Relaxed structures from a DFT study of Ir on Ge's site in GeO2 (P3121)

They can include metastable forms and reference structures, such as a clean host or a free molecule. Learned potentials proposed many of the starting structures, and made any amorphous part.

A periodic cell (Ge23IrO48, charge +2, net moment 1 μB), relaxed in HSE06 with forces of up to 0.28 eV/Å left:
72
Lattice="-4.9875 -8.6387 0 -9.9751 0 0 0 0 -11.3487" pbc="T T T"
Ge -11.061 -1.954 -11.342
O -6.848 -0.439 -11.007
O -4.182 -4.786 -10.821
O -9.196 -4.737 -10.847
O -1.666 -0.412 -10.797
O -8.765 -7.369 -10.034
O -11.193 -3.015 -9.956
O -6.21 -2.978 -10.02
O -13.399 -7.254 -9.888
Ge -10.217 -4.365 -9.5
Ge -5.236 -4.35 -9.503
Ge -2.748 -0.019 -9.486
Ir -7.73 -0.28 -9.405
O -11.27 -5.672 -9.019
O -6.249 -5.672 -9.023
O -9.013 -1.259 -8.985
O -3.792 -1.326 -9.012
O -11.649 -8.304 -8.077
O -6.808 -8.225 -8.07
O -9.21 -4.128 -8.079
O -4.318 -3.921 -8.093
Ge -6.149 -6.688 -7.612
Ge -11.16 -6.628 -7.588
Ge -3.716 -2.367 -7.619
O -9.553 -6.946 -7.023
O -4.537 -6.947 -7.027
O -2.098 -2.59 -7.03
O -7.117 -2.802 -6.828
Ge -8.771 -3.243 -6.7
O -12.037 -5.989 -6.255
O -7.038 -5.927 -6.303
O -4.597 -1.664 -6.291
O -9.611 -1.856 -6.135
Ge -8.622 -6.278 -5.735
Ge -3.693 -6.226 -5.682
Ge -1.322 -1.881 -5.657
Ge -6.15 -1.96 -5.607
O -9.208 -4.557 -5.352
O -4.29 -4.677 -5.185
O -6.821 -0.411 -5.21
O -1.82 -0.301 -5.178
O -13.726 -7.251 -4.279
O -8.736 -7.17 -4.266
O -11.379 -2.983 -4.298
O -6.23 -2.965 -4.194
Ge -12.719 -8.579 -3.799
Ge -7.738 -8.521 -3.752
Ge -10.258 -4.196 -3.822
Ge -5.191 -4.287 -3.743
O -11.108 -5.635 -3.421
O -3.743 -1.232 -3.297
O -6.166 -5.621 -3.224
O -8.759 -1.23 -3.249
O -11.648 -8.188 -2.482
O -9.173 -3.856 -2.533
O -6.724 -8.19 -2.392
O -4.15 -3.869 -2.413
Ge -11.004 -6.655 -1.994
Ge -8.583 -2.332 -1.921
Ge -3.544 -2.313 -1.941
Ge -6.055 -6.68 -1.849
O -9.383 -6.888 -1.435
O -6.935 -2.635 -1.449
O -1.914 -2.558 -1.399
O -4.438 -7.032 -1.296
O -11.883 -5.959 -0.651
O -4.424 -1.67 -0.565
O -6.912 -6.008 -0.492
O -9.398 -1.772 -0.487
Ge -13.475 -6.27 -0.057
Ge -6.046 -2.013 -0.11
Ge -8.562 -6.271 -0.024

A periodic cell (Ge23IrO48, charge +1), relaxed in HSE06 with forces of up to 0.40 eV/Å left:
72
Lattice="-4.9875 -8.6387 0 -9.9751 0 0 0 0 -11.3487" pbc="T T T"
Ge -13.549 -6.389 -11.33
O -6.791 -0.476 -10.964
O -9.253 -4.755 -10.867
O -4.18 -4.863 -10.752
O -1.736 -0.393 -10.824
O -13.769 -7.607 -10.052
O -8.758 -7.341 -9.983
O -11.251 -2.989 -9.98
O -6.215 -3.033 -10.022
Ge -5.218 -4.361 -9.452
Ge -10.245 -4.317 -9.519
Ge -7.715 -8.626 -9.447
Ir -7.529 -0.182 -9.331
O -11.275 -5.602 -8.929
O -6.263 -5.641 -8.929
O -3.766 -1.292 -8.949
O -8.979 -1.057 -8.671
O -9.234 -3.901 -8.15
O -4.279 -3.889 -8.069
O -11.455 -8.212 -8.048
O -6.764 -8.215 -8.046
Ge -3.644 -2.353 -7.572
Ge -6.103 -6.691 -7.546
Ge -11.019 -6.535 -7.496
Ge -8.719 -2.403 -7.478
O -4.44 -6.898 -7.065
O -7.017 -2.462 -7.145
O -9.387 -6.806 -7.039
O -2.012 -2.594 -7.029
O -6.906 -6.003 -6.154
O -4.518 -1.691 -6.217
O -11.949 -6.031 -6.142
O -9.517 -1.824 -6.068
Ge -3.637 -6.256 -5.656
Ge -6.152 -1.934 -5.701
Ge -8.545 -6.205 -5.626
Ge -1.217 -1.97 -5.61
O -9.248 -4.69 -5.151
O -4.234 -4.708 -5.161
O -6.806 -0.413 -5.18
O -1.766 -0.398 -5.139
O -6.306 -3.042 -4.372
O -13.755 -7.32 -4.29
O -8.738 -7.284 -4.281
O -11.339 -3.053 -4.258
Ge -12.741 -8.632 -3.774
Ge -7.722 -8.592 -3.76
Ge -10.249 -4.316 -3.766
Ge -5.246 -4.301 -3.802
O -6.244 -5.613 -3.259
O -3.757 -1.272 -3.278
O -11.247 -5.634 -3.238
O -8.794 -1.271 -3.227
O -11.702 -8.25 -2.429
O -6.729 -8.205 -2.39
O -9.241 -3.904 -2.411
O -4.261 -3.873 -2.428
Ge -11.074 -6.722 -1.894
Ge -6.094 -6.669 -1.881
Ge -8.626 -2.371 -1.892
Ge -3.568 -2.362 -1.942
O -9.429 -6.956 -1.39
O -4.452 -6.93 -1.381
O -6.959 -2.634 -1.45
O -1.935 -2.58 -1.402
O -11.905 -6.14 -0.467
O -6.949 -6.022 -0.504
O -9.422 -1.77 -0.459
O -4.423 -1.746 -0.539
Ge -6.056 -2.054 -0.1
Ge -8.593 -6.289 -0.016
Ge -1.122 -1.923 -0.008

A periodic cell (Ge23IrO48, net moment 1 μB), relaxed in HSE06 with forces of up to 0.37 eV/Å left:
72
Lattice="-4.9875 -8.6387 0 -9.9751 0 0 0 0 -11.3487" pbc="T T T"
Ge -11.086 -1.987 -11.323
O -6.67 -0.343 -11.075
O -9.256 -4.766 -10.815
O -4.229 -4.818 -10.785
O -1.732 -0.446 -10.825
O -13.887 -7.669 -10.287
O -8.738 -7.36 -9.986
O -11.286 -3.066 -9.968
O -6.208 -2.952 -10.023
Ge -7.688 -8.636 -9.452
Ge -5.238 -4.299 -9.469
Ge -10.235 -4.346 -9.438
Ir -7.509 -0.029 -9.449
O -11.215 -5.684 -8.886
O -6.286 -5.58 -8.94
O -3.746 -1.283 -8.931
O -8.921 -0.963 -8.567
O -6.742 -8.184 -8.066
O -4.267 -3.873 -8.088
O -9.223 -3.832 -8.122
O -11.636 -8.315 -7.847
Ge -6.102 -6.649 -7.573
Ge -3.633 -2.347 -7.559
Ge -11.043 -6.69 -7.47
Ge -8.661 -2.308 -7.488
O -4.438 -6.829 -7.107
O -6.998 -2.597 -7.051
O -9.383 -6.861 -7.025
O -1.999 -2.595 -7.024
O -6.908 -6.013 -6.16
O -4.502 -1.684 -6.203
O -11.932 -6.036 -6.131
O -9.472 -1.868 -6.011
Ge -3.622 -6.259 -5.678
Ge -6.141 -1.936 -5.686
Ge -8.547 -6.229 -5.634
Ge -1.173 -1.992 -5.612
O -4.224 -4.718 -5.154
O -9.228 -4.717 -5.132
O -6.788 -0.425 -5.138
O -1.75 -0.424 -5.143
O -13.796 -7.357 -4.341
O -8.734 -7.316 -4.288
O -11.327 -3.07 -4.255
O -6.246 -2.998 -4.311
Ge -7.725 -8.629 -3.779
Ge -10.234 -4.329 -3.761
Ge -5.232 -4.306 -3.796
Ge -7.781 -0.001 -3.775
O -6.307 -5.575 -3.294
O -3.735 -1.318 -3.282
O -11.239 -5.642 -3.244
O -8.815 -1.27 -3.189
O -11.741 -8.227 -2.434
O -6.751 -8.201 -2.405
O -9.222 -3.917 -2.407
O -4.225 -3.916 -2.427
Ge -11.118 -6.71 -1.876
Ge -6.145 -6.646 -1.93
Ge -8.61 -2.385 -1.869
Ge -3.545 -2.401 -1.933
O -4.477 -6.813 -1.512
O -9.475 -6.948 -1.366
O -6.943 -2.626 -1.428
O -1.909 -2.61 -1.398
O -11.972 -6.06 -0.503
O -6.98 -6.031 -0.528
O -4.391 -1.767 -0.548
O -9.416 -1.827 -0.428
Ge -6.048 -1.957 -0.101
Ge -13.629 -6.347 -0.048
Ge -8.616 -6.288 -0.003

A periodic cell (Ge23IrO48, charge -1, net moment 2 μB), relaxed in HSE06 with forces of up to 0.23 eV/Å left:
72
Lattice="-4.9875 -8.6387 0 -9.9751 0 0 0 0 -11.3487" pbc="T T T"
Ge -11.101 -2.016 -11.324
O -6.348 -0.151 -10.947
O -4.243 -4.874 -10.775
O -9.267 -4.775 -10.813
O -1.756 -0.472 -10.849
O -14.035 -7.801 -10.446
O -8.689 -7.34 -9.971
O -11.307 -3.099 -9.974
O -6.201 -2.945 -10.036
Ge -5.252 -4.295 -9.489
Ir -7.605 -0.02 -9.453
Ge -2.688 -0.01 -9.457
Ge -10.241 -4.365 -9.422
O -11.198 -5.71 -8.876
O -6.319 -5.559 -8.938
O -3.694 -1.326 -8.949
O -9.055 -0.853 -8.448
O -6.755 -8.182 -8.06
O -4.279 -3.885 -8.096
O -9.227 -3.788 -8.139
O -11.325 -8.51 -7.97
Ge -10.992 -6.857 -7.558
Ge -6.119 -6.64 -7.585
Ge -3.624 -2.37 -7.566
Ge -8.704 -2.246 -7.498
O -9.326 -6.826 -7.06
O -4.449 -6.814 -7.147
O -7.043 -2.6 -7.059
O -2.002 -2.64 -6.996
O -11.899 -6.203 -6.202
O -4.492 -1.71 -6.207
O -6.894 -6.021 -6.145
O -9.472 -1.919 -5.956
Ge -13.562 -6.301 -5.729
Ge -6.149 -1.932 -5.734
Ge -8.546 -6.226 -5.642
Ge -11.148 -2.034 -5.585
O -4.157 -4.752 -5.174
O -9.215 -4.725 -5.099
O -1.768 -0.465 -5.137
O -6.784 -0.432 -5.137
O -13.807 -7.387 -4.386
O -6.214 -3.007 -4.359
O -8.747 -7.335 -4.311
O -11.319 -3.1 -4.218
Ge -5.204 -4.317 -3.848
Ge -7.786 -0.008 -3.782
Ge -2.755 -0.005 -3.784
Ge -10.196 -4.333 -3.713
O -6.321 -5.553 -3.341
O -3.752 -1.32 -3.259
O -11.204 -5.645 -3.203
O -8.816 -1.269 -3.174
O -4.22 -3.926 -2.465
O -11.768 -8.222 -2.429
O -6.76 -8.184 -2.429
O -9.146 -3.902 -2.39
Ge -6.155 -6.62 -1.974
Ge -3.55 -2.425 -1.925
Ge -11.136 -6.723 -1.831
Ge -8.569 -2.356 -1.832
O -4.481 -6.751 -1.599
O -9.477 -6.944 -1.361
O -1.9 -2.632 -1.417
O -6.906 -2.462 -1.362
O -6.989 -6.017 -0.565
O -12.027 -6.06 -0.5
O -4.334 -1.82 -0.51
O -9.43 -1.848 -0.411
Ge -3.711 -6.416 -0.06
Ge -8.612 -6.289 0
Ge -5.999 -1.801 -0.008

A periodic cell (Ge23IrO48, charge -2, net moment 1 μB), relaxed in HSE06 with forces of up to 0.26 eV/Å left:
72
Lattice="-4.9875 -8.6387 0 -9.9751 0 0 0 0 -11.3487" pbc="T T T"
Ge -13.581 -6.337 -11.26
Ge -6.163 -1.847 -11.23
O -1.821 -0.33 -10.902
O -4.262 -4.769 -10.84
O -9.216 -4.626 -10.847
O -6.503 -0.261 -10.586
O -13.724 -7.436 -9.957
O -8.75 -7.252 -9.996
O -11.22 -2.89 -9.975
O -6.22 -3.006 -9.927
Ge -7.764 -8.592 -9.498
Ge -5.212 -4.332 -9.462
Ge -10.17 -4.176 -9.424
O -8.677 -1.611 -9.19
O -11.296 -5.407 -9.017
O -3.77 -1.282 -8.984
Ir -12.469 -8.596 -8.943
O -6.243 -5.627 -8.933
O -6.75 -8.232 -8.135
O -4.198 -3.906 -8.116
O -9.199 -3.941 -8.023
Ge -11.236 -6.795 -7.923
Ge -6.155 -6.702 -7.566
Ge -8.43 -2.372 -7.617
Ge -3.631 -2.349 -7.6
O -7.196 -0.816 -7.361
O -9.574 -6.95 -7.224
O -2.003 -2.576 -7.065
O -4.535 -6.97 -7.019
O -7.07 -3.132 -6.722
O -11.954 -6.132 -6.375
O -9.442 -1.723 -6.268
O -4.546 -1.709 -6.284
O -7.076 -6.134 -6.22
Ge -8.767 -6.329 -5.827
Ge -6.202 -1.957 -5.756
Ge -13.533 -6.3 -5.731
Ge -11.049 -1.951 -5.731
O -9.286 -4.797 -5.187
O -4.179 -4.763 -5.184
O -1.729 -0.43 -5.173
O -6.543 -0.431 -4.957
O -8.821 -7.386 -4.42
O -13.665 -7.335 -4.324
O -11.22 -3.006 -4.338
O -6.106 -2.921 -4.245
Ge -7.74 -8.613 -3.841
Ge -10.215 -4.32 -3.812
Ge -5.163 -4.286 -3.824
Ge -12.659 -8.628 -3.748
O -11.253 -5.601 -3.258
O -6.191 -5.583 -3.278
O -8.715 -1.302 -3.297
O -3.745 -1.265 -3.242
O -6.759 -8.145 -2.473
O -9.209 -3.88 -2.447
O -4.171 -3.9 -2.433
O -11.786 -8.178 -2.301
Ge -11.135 -6.634 -1.857
Ge -6.094 -6.643 -1.903
Ge -8.625 -2.332 -1.899
Ge -3.653 -2.341 -1.876
O -9.478 -6.84 -1.375
O -4.484 -6.917 -1.33
O -2.016 -2.561 -1.343
O -7.028 -2.51 -1.255
O -6.988 -5.97 -0.561
O -9.531 -1.582 -0.634
O -11.983 -5.966 -0.509
O -4.539 -1.699 -0.524
Ge -8.623 -6.169 -0.009
Ge -1.136 -1.863 -0.006

A periodic cell (Ge23IrO48, charge -3), relaxed in HSE06 with forces of up to 0.30 eV/Å left:
72
Lattice="-4.9875 -8.6387 0 -9.9751 0 0 0 0 -11.3487" pbc="T T T"
Ge -13.554 -6.395 -11.229
Ge -6.213 -1.763 -11.232
O -4.28 -4.806 -10.887
O -1.801 -0.331 -10.896
O -9.202 -4.627 -10.844
O -6.717 -0.204 -10.733
O -8.731 -7.249 -10.006
O -6.185 -2.966 -9.956
O -11.21 -2.905 -9.977
O -13.707 -7.402 -9.879
Ge -7.741 -8.579 -9.493
Ge -5.208 -4.32 -9.516
Ge -10.171 -4.201 -9.417
O -8.649 -1.659 -9.144
O -11.289 -5.44 -9.032
O -3.74 -1.275 -8.995
O -6.262 -5.586 -8.943
Ir -7.46 -0.003 -8.854
O -4.179 -3.908 -8.17
O -6.732 -8.199 -8.136
O -9.219 -3.99 -8.004
Ge -11.244 -6.837 -7.924
Ge -6.144 -6.657 -7.576
Ge -8.413 -2.432 -7.592
Ge -3.644 -2.354 -7.619
O -9.564 -6.949 -7.214
O -7.223 -0.904 -7.235
O -2.019 -2.584 -7.07
O -4.545 -6.912 -6.992
O -7.054 -3.232 -6.723
O -11.931 -6.098 -6.368
O -4.562 -1.725 -6.307
O -7.071 -6.136 -6.213
O -9.449 -1.815 -6.229
Ge -8.762 -6.318 -5.83
Ge -6.252 -1.925 -5.834
Ge -13.51 -6.27 -5.726
Ge -11.067 -1.983 -5.725
O -9.275 -4.791 -5.171
O -4.147 -4.735 -5.16
O -1.73 -0.451 -5.173
O -6.453 -0.426 -4.891
O -8.798 -7.366 -4.411
O -13.646 -7.337 -4.339
O -11.257 -3.033 -4.329
O -6.137 -2.906 -4.29
Ge -12.631 -8.622 -3.754
Ge -7.731 -8.606 -3.842
Ge -10.225 -4.328 -3.809
Ge -5.184 -4.248 -3.842
O -11.24 -5.626 -3.259
O -6.17 -5.581 -3.288
O -8.704 -1.289 -3.306
O -3.736 -1.255 -3.244
O -6.744 -8.137 -2.479
O -9.227 -3.868 -2.447
O -4.213 -3.864 -2.433
O -11.793 -8.174 -2.286
Ge -6.061 -6.638 -1.909
Ge -8.613 -2.324 -1.91
Ge -3.687 -2.314 -1.862
Ge -11.138 -6.639 -1.838
O -9.472 -6.835 -1.376
O -4.465 -6.942 -1.33
O -2.051 -2.557 -1.325
O -7.027 -2.53 -1.259
O -9.547 -1.584 -0.658
O -6.977 -5.969 -0.576
O -11.99 -5.921 -0.528
O -4.571 -1.639 -0.535
Ge -8.609 -6.165 -0.016
Ge -1.137 -1.873 -0.005

A periodic cell (Ge23IrO48, charge -1), relaxed in HSE06 with forces of up to 0.19 eV/Å left:
72
Lattice="-4.9875 -8.6387 0 -9.9751 0 0 0 0 -11.3487" pbc="T T T"
Ge -1.27 -2.069 -11.313
O -4.422 -4.401 -11.065
Ge -6.352 -1.613 -11.133
O -9.243 -4.738 -10.812
O -1.797 -0.483 -10.844
O -6.955 -0.05 -10.694
O -8.715 -7.317 -9.963
O -4.041 -6.783 -10.047
O -11.306 -3.14 -9.934
O -6.306 -2.79 -9.83
Ge -7.696 -8.622 -9.463
Ge -5.266 -4.146 -9.544
Ge -10.204 -4.387 -9.386
Ir -13.015 -8.09 -9.105
O -6.281 -5.447 -8.953
O -11.092 -5.791 -8.877
O -8.573 -1.316 -8.908
O -3.705 -1.264 -8.876
O -6.585 -8.179 -8.203
O -4.165 -3.895 -8.199
O -9.192 -3.896 -8.07
O -11.485 -8.566 -7.839
Ge -5.986 -6.63 -7.716
Ge -8.5 -2.367 -7.573
Ge -3.56 -2.396 -7.567
Ge -10.939 -6.953 -7.548
O -4.283 -6.966 -7.298
O -9.252 -6.973 -7.062
O -1.922 -2.661 -7.053
O -6.937 -2.779 -6.923
O -11.817 -6.161 -6.218
O -6.749 -6.151 -6.218
O -4.4 -1.807 -6.162
O -9.396 -1.728 -6.187
Ge -13.472 -6.376 -5.786
Ge -8.408 -6.338 -5.692
Ge -11.018 -2.034 -5.682
Ge -6.056 -1.99 -5.664
O -4.169 -4.871 -5.198
O -9.021 -4.803 -5.146
O -1.755 -0.556 -5.118
O -6.606 -0.473 -5.033
O -13.759 -7.486 -4.474
O -8.642 -7.388 -4.32
O -11.124 -3.135 -4.341
O -6.174 -3.074 -4.302
Ge -10.078 -4.416 -3.82
Ge -5.191 -4.415 -3.841
Ge -7.739 -0.067 -3.781
Ge -2.751 -0.122 -3.763
O -11.136 -5.712 -3.353
O -6.289 -5.686 -3.377
O -8.758 -1.373 -3.265
O -3.855 -1.327 -3.197
O -6.733 -8.3 -2.413
O -11.883 -8.175 -2.356
O -9.153 -3.973 -2.406
O -4.326 -3.93 -2.407
Ge -6.185 -6.715 -1.975
Ge -11.187 -6.657 -1.89
Ge -8.661 -2.395 -1.847
Ge -3.88 -2.357 -1.77
O -4.518 -6.797 -1.514
O -9.577 -6.955 -1.315
O -2.241 -2.669 -1.264
O -7.081 -2.446 -1.172
O -12.064 -5.785 -0.665
O -7.044 -6.061 -0.61
O -9.659 -1.796 -0.575
O -4.709 -1.528 -0.482
Ge -3.753 -5.961 -0.185
Ge -8.659 -6.275 -0.005

A periodic cell (Ge23IrO48, charge -2, net moment 3 μB), relaxed in HSE06 with forces of up to 0.34 eV/Å left:
72
Lattice="-4.9875 -8.6387 0 -9.9751 0 0 0 0 -11.3487" pbc="T T T"
Ge -13.585 -6.292 -11.296
Ge -11.04 -1.905 -11.345
Ge -6.101 -1.867 -11.297
O -9.262 -4.705 -10.855
O -4.243 -4.72 -10.854
O -1.758 -0.372 -10.902
O -6.617 -0.34 -10.737
O -13.77 -7.345 -9.974
O -8.742 -7.317 -10.019
O -6.263 -3.034 -9.995
O -11.199 -2.945 -9.975
Ge -7.728 -8.633 -9.514
Ge -5.226 -4.319 -9.48
Ge -10.175 -4.246 -9.417
Ir -12.577 -8.534 -8.958
O -3.735 -1.315 -8.99
O -6.254 -5.615 -8.942
O -11.295 -5.457 -8.926
O -8.968 -1.294 -8.898
O -6.759 -8.227 -8.134
O -9.09 -3.9 -8.126
O -4.231 -3.898 -8.115
Ge -11.336 -6.796 -7.759
O -6.894 -1.125 -7.673
Ge -6.176 -6.691 -7.578
Ge -8.392 -2.355 -7.556
Ge -3.618 -2.358 -7.59
O -9.655 -6.984 -7.156
O -1.981 -2.591 -7.062
O -4.566 -6.922 -6.989
O -7.155 -3.198 -6.541
O -12.022 -6.057 -6.267
O -7.117 -6.157 -6.232
O -9.405 -1.736 -6.195
O -4.502 -1.74 -6.239
Ge -8.793 -6.343 -5.8
Ge -6.189 -1.954 -5.788
Ge -3.651 -6.247 -5.667
Ge -11.037 -1.941 -5.727
O -9.333 -4.805 -5.204
O -4.271 -4.707 -5.163
O -6.727 -0.389 -5.17
O -1.725 -0.412 -5.196
O -8.836 -7.398 -4.396
O -13.731 -7.309 -4.285
O -11.225 -2.985 -4.326
O -6.053 -2.764 -4.178
Ge -12.691 -8.626 -3.81
Ge -7.716 -8.604 -3.846
Ge -10.222 -4.303 -3.809
Ge -5.195 -4.191 -3.775
O -8.727 -1.282 -3.269
O -11.261 -5.578 -3.246
O -6.243 -5.482 -3.245
O -3.687 -1.265 -3.226
O -6.713 -8.108 -2.509
O -9.177 -3.885 -2.47
O -11.728 -8.197 -2.417
O -4.123 -3.896 -2.424
Ge -11.126 -6.661 -1.887
Ge -6.094 -6.598 -1.919
Ge -8.557 -2.354 -1.908
Ge -3.568 -2.348 -1.873
O -9.468 -6.88 -1.404
O -4.474 -6.863 -1.373
O -1.92 -2.569 -1.366
O -6.937 -2.565 -1.337
O -9.42 -1.687 -0.555
O -11.962 -6.002 -0.522
O -6.987 -5.996 -0.546
O -4.442 -1.734 -0.506
Ge -8.627 -6.227 -0.023

A periodic cell (Ge23IrO48, charge +3), relaxed in DD-RSH-CAM with forces of up to 0.25 eV/Å left:
72
Lattice="-4.9875 -8.6387 0 -9.9751 0 0 0 0 -11.3487" pbc="T T T"
Ge -11.014 -1.958 -11.312
O -9.167 -4.796 -10.783
O -4.215 -4.733 -10.806
O -6.595 -0.513 -10.828
O -1.627 -0.454 -10.747
O -8.752 -7.442 -10.091
O -6.204 -3.043 -10.052
O -13.33 -7.145 -9.979
O -11.074 -3.009 -9.952
Ir -7.738 -0.144 -9.608
Ge -10.162 -4.367 -9.465
Ge -5.234 -4.365 -9.452
Ge -2.742 -0.045 -9.495
O -6.209 -5.686 -9.005
O -11.243 -5.638 -9.011
O -3.745 -1.351 -9.011
O -9.011 -0.928 -8.981
O -11.739 -8.25 -8.223
O -6.852 -8.195 -8.096
O -4.324 -3.885 -8.098
O -9.215 -4.11 -8.046
Ge -6.213 -6.69 -7.604
Ge -11.217 -6.592 -7.61
Ge -3.735 -2.349 -7.609
O -9.667 -6.953 -6.997
O -4.629 -6.927 -7.002
O -2.164 -2.584 -6.972
O -7.141 -2.901 -6.68
Ge -8.777 -3.329 -6.618
O -7.158 -5.959 -6.357
O -4.693 -1.641 -6.377
O -12.132 -6.054 -6.302
O -9.641 -1.949 -6.136
Ge -8.694 -6.333 -5.737
Ge -3.752 -6.26 -5.683
Ge -6.158 -1.98 -5.579
Ge -1.322 -1.916 -5.648
O -9.24 -4.614 -5.327
O -4.308 -4.729 -5.162
O -6.864 -0.467 -5.187
O -1.806 -0.354 -5.167
O -13.725 -7.282 -4.307
O -8.722 -7.235 -4.301
O -11.356 -3.006 -4.297
O -6.068 -2.895 -4.135
Ge -12.729 -8.581 -3.805
Ge -7.706 -8.54 -3.775
Ge -10.251 -4.195 -3.804
Ge -5.134 -4.272 -3.727
O -11.051 -5.637 -3.416
O -3.65 -1.244 -3.261
O -6.154 -5.529 -3.176
O -8.744 -1.2 -3.205
O -11.701 -8.142 -2.487
O -9.187 -3.796 -2.539
O -6.717 -8.13 -2.446
O -4.06 -3.879 -2.428
Ge -11.012 -6.649 -2.017
Ge -3.448 -2.343 -1.964
Ge -6.105 -6.641 -1.875
Ge -8.6 -2.303 -1.914
O -9.438 -6.866 -1.403
O -6.965 -2.58 -1.437
O -1.858 -2.544 -1.357
O -4.501 -6.951 -1.297
O -11.926 -5.96 -0.705
O -4.387 -1.776 -0.605
O -6.963 -6.041 -0.518
O -9.361 -1.742 -0.462
Ge -3.55 -6.117 -0.175
Ge -5.946 -2.209 -0.161
Ge -8.581 -6.302 -0.017

A periodic cell (Ge23IrO48, charge +2, net moment 1 μB), relaxed in DD-RSH-CAM with forces of up to 0.28 eV/Å left:
72
Lattice="-4.9875 -8.6387 0 -9.9751 0 0 0 0 -11.3487" pbc="T T T"
Ge -11.058 -1.971 -11.338
O -6.83 -0.481 -11.003
O -9.192 -4.794 -10.803
O -4.18 -4.837 -10.797
O -1.663 -0.467 -10.76
O -8.726 -7.402 -10.068
O -6.165 -2.988 -10.066
O -11.141 -3.041 -9.985
O -13.398 -7.281 -9.921
Ge -10.202 -4.375 -9.492
Ge -5.215 -4.339 -9.516
Ge -2.727 -0.019 -9.484
Ir -7.66 -0.259 -9.42
O -11.234 -5.655 -8.987
O -6.221 -5.624 -9
O -3.757 -1.293 -8.97
O -8.993 -1.157 -9.02
O -11.635 -8.261 -8.096
O -6.811 -8.161 -8.103
O -9.239 -4.08 -8.079
O -4.313 -3.868 -8.138
Ge -6.158 -6.654 -7.627
Ge -11.174 -6.618 -7.583
Ge -3.73 -2.348 -7.614
O -9.597 -6.896 -6.986
O -4.587 -6.91 -7.001
O -2.152 -2.563 -6.987
O -7.169 -2.824 -6.763
Ge -8.797 -3.279 -6.658
O -12.086 -6.018 -6.287
O -7.08 -5.933 -6.346
O -4.661 -1.697 -6.326
O -9.657 -1.919 -6.123
Ge -8.622 -6.283 -5.737
Ge -3.708 -6.243 -5.683
Ge -6.171 -1.996 -5.6
Ge -1.338 -1.904 -5.641
O -9.211 -4.581 -5.342
O -6.825 -0.472 -5.177
O -4.283 -4.724 -5.148
O -1.822 -0.349 -5.142
O -13.694 -7.285 -4.321
O -8.676 -7.17 -4.291
O -11.36 -3.018 -4.316
O -6.179 -2.989 -4.204
Ge -12.706 -8.585 -3.805
Ge -7.716 -8.512 -3.752
Ge -10.248 -4.204 -3.826
Ge -5.157 -4.286 -3.731
O -11.049 -5.637 -3.409
O -3.701 -1.196 -3.264
O -6.111 -5.589 -3.177
O -8.725 -1.204 -3.219
O -9.169 -3.808 -2.58
O -11.651 -8.147 -2.519
O -6.719 -8.138 -2.42
O -4.125 -3.817 -2.444
Ge -11.013 -6.648 -1.998
Ge -8.592 -2.322 -1.929
Ge -3.541 -2.288 -1.942
Ge -6.058 -6.666 -1.842
O -9.425 -6.862 -1.406
O -6.973 -2.621 -1.436
O -1.948 -2.527 -1.363
O -4.476 -7.011 -1.26
O -11.927 -5.994 -0.69
O -4.46 -1.687 -0.607
O -6.952 -6.037 -0.517
O -9.431 -1.805 -0.523
Ge -6.051 -2.03 -0.137
Ge -13.481 -6.294 -0.049
Ge -8.572 -6.292 -0.023

A periodic cell (Ge23IrO48, charge +1), relaxed in DD-RSH-CAM with forces of up to 0.15 eV/Å left:
72
Lattice="-4.9875 -8.6387 0 -9.9751 0 0 0 0 -11.3487" pbc="T T T"
Ge -13.564 -6.398 -11.33
O -6.796 -0.524 -10.952
O -9.249 -4.801 -10.832
O -1.733 -0.443 -10.792
O -4.178 -4.911 -10.711
O -13.726 -7.597 -10.059
O -6.174 -3.066 -10.051
O -8.713 -7.366 -10.012
O -11.219 -3.022 -10.023
Ge -10.222 -4.31 -9.517
Ge -7.695 -8.627 -9.448
Ge -5.197 -4.36 -9.446
Ir -7.513 -0.175 -9.341
O -11.227 -5.566 -8.898
O -6.229 -5.603 -8.888
O -3.725 -1.266 -8.915
O -8.933 -1.077 -8.686
O -9.226 -3.839 -8.187
O -11.464 -8.159 -8.073
O -6.758 -8.165 -8.082
O -4.266 -3.843 -8.104
Ge -3.649 -2.336 -7.572
Ge -6.119 -6.671 -7.542
Ge -11.029 -6.522 -7.497
Ge -8.717 -2.385 -7.48
O -7.045 -2.437 -7.112
O -4.491 -6.888 -7.03
O -9.43 -6.783 -7.003
O -2.053 -2.574 -6.996
O -4.554 -1.71 -6.251
O -11.995 -6.061 -6.184
O -6.954 -6.022 -6.18
O -9.553 -1.848 -6.105
Ge -3.647 -6.279 -5.657
Ge -6.154 -1.95 -5.7
Ge -8.56 -6.219 -5.622
Ge -1.22 -1.99 -5.61
O -4.234 -4.763 -5.132
O -9.247 -4.734 -5.111
O -6.794 -0.466 -5.141
O -1.757 -0.448 -5.106
O -6.26 -3.072 -4.408
O -13.711 -7.35 -4.323
O -8.693 -7.311 -4.31
O -11.3 -3.077 -4.288
Ge -12.717 -8.635 -3.774
Ge -7.698 -8.595 -3.763
Ge -10.237 -4.317 -3.76
Ge -5.227 -4.305 -3.805
O -11.208 -5.612 -3.201
O -6.202 -5.587 -3.225
O -8.748 -1.249 -3.2
O -3.719 -1.242 -3.248
O -11.7 -8.203 -2.459
O -4.258 -3.822 -2.468
O -6.723 -8.158 -2.421
O -9.247 -3.853 -2.439
Ge -11.084 -6.709 -1.888
Ge -6.105 -6.654 -1.879
Ge -8.636 -2.354 -1.894
Ge -3.59 -2.339 -1.94
O -9.471 -6.934 -1.355
O -7.003 -2.621 -1.415
O -1.989 -2.553 -1.375
O -4.497 -6.91 -1.34
O -4.479 -1.759 -0.575
O -11.949 -6.166 -0.495
O -6.99 -6.044 -0.535
O -9.47 -1.782 -0.5
Ge -6.076 -2.075 -0.098
Ge -8.602 -6.303 -0.013
Ge -1.135 -1.942 -0.013
